First-principles data

Formula & Symmetry & Case & Method & Remark & Calculated Eg^dir [eV] & lab value \\
\hline
skutterudite iridium triantimonide & - & - & r²SCAN+D3 & - & 0.42 & - \\
Zn4Si2O7(OH)2·H2O & Imm2 & - & HSEsol & - & 5.42 & - \\
Ba5Ta4O15 & P-3m1 & on the r2SCAN structure & r²SCAN0 & - & 5.61 & - \\
defect chalcopyrite mercury gallium selenide & - & based on the r²SCAN-rVV10 crystal structure & LC-ωPBE & - & 6.30 & smallest direct gap 1.95 eV (thiogallate, 300 K, optical) \\
cubic tin telluride & - & structure relaxed at the r²SCAN level & LC-ωPBE & - & 3.53 & band gap 0.3 eV (0 K) \\
cubic cesium sodium bismuth chloride & Fm-3m & - & r²SCANh & - & 4.95 & - \\
orthorhombic Sr4V2O21Se6 & Fdd2 & structure relaxed at the r²SCAN level & r²SCANh & - & 3.83 & band gap 2.66 eV (powder, UV-vis diffuse reflectance) \\
monoclinic MoAg2I4O14 & C2/c & - & HSE06+D3 & - & 3.62 & - \\
monoclinic In2Na2GeS6 & Cc & based on the r²SCAN-rVV10 crystal structure & HISS & - & 3.87 & band gap 3.17 eV (powder, 298 K, UV-vis diffuse reflectance) \\
tetragonal thorium oxytelluride & P4/nmm & structure relaxed at the r²SCAN level & CAM-B3LYP & it relaxed far from the starting structure & 4.07 & optical gap 1.45 eV (at an unstated temperature, by optical absorption, on a single crystal) \\
monoclinic Hg3Se2Br2 & C2/m & based on the r²SCAN-rVV10 crystal structure & HLE17 & - & 2.05 & band gap 2.22 eV (direct) \\
monoclinic CaSi2O5 & - & - & r²SCANh & - & 7.07 & - \\
Sc3CrO6 & R-3 & - & HSEsol & - & 4.90 & - \\
spinel FeCr2S4 & Fd-3m & - & HSE06+D3 & D3 may have made this false & 1.99 & - \\
tetragonal In3Ru & P4_2/mnm & structure relaxed at the r²SCAN level & B3LYP & - & 1.40 & - \\
SmCrO3 & Pnma & - & HSE06 & 4f levels left out & 4.50 & - \\
CdMoTeO6 & P-421m & on the r2SCAN+rVV10 structure & LC-ωPBE & - & 9.58 & band gap 3.59 eV (tetragonal) \\
inverse spinel magnesium indium sulfide & Imma & - & HSEsol & - & 2.04 & - \\
orthorhombic ScGdS3 & Pnma & structure relaxed at the r²SCAN level & r²SCAN0 & - & 3.86 & band gap 2.1 eV (optical band gap) \\
tetragonal bismuth oxychloride & - & based on the r²SCAN-rVV10 crystal structure & QSGW with the vertex & - & 4.82 & smallest direct gap 3.5 eV (298 K, optical absorption) \\
LiH & Fm-3m & - & PBE0 & - & 4.63 & - \\
hexagonal V6BaO11 & P6_3/mmc & - & r²SCAN0 & - & 2.93 & - \\
marcasite-type osmium diantimonide & - & structure relaxed at the r²SCAN level & DD-r²SCANH with spin-orbit coupling & - & 1.17 & - \\
cubic silicon nitride & - & structure relaxed at the r²SCAN level & HSE06 with spin-orbit coupling & - & 4.78 & band gap 5.05 eV (γ, spinel, direct) \\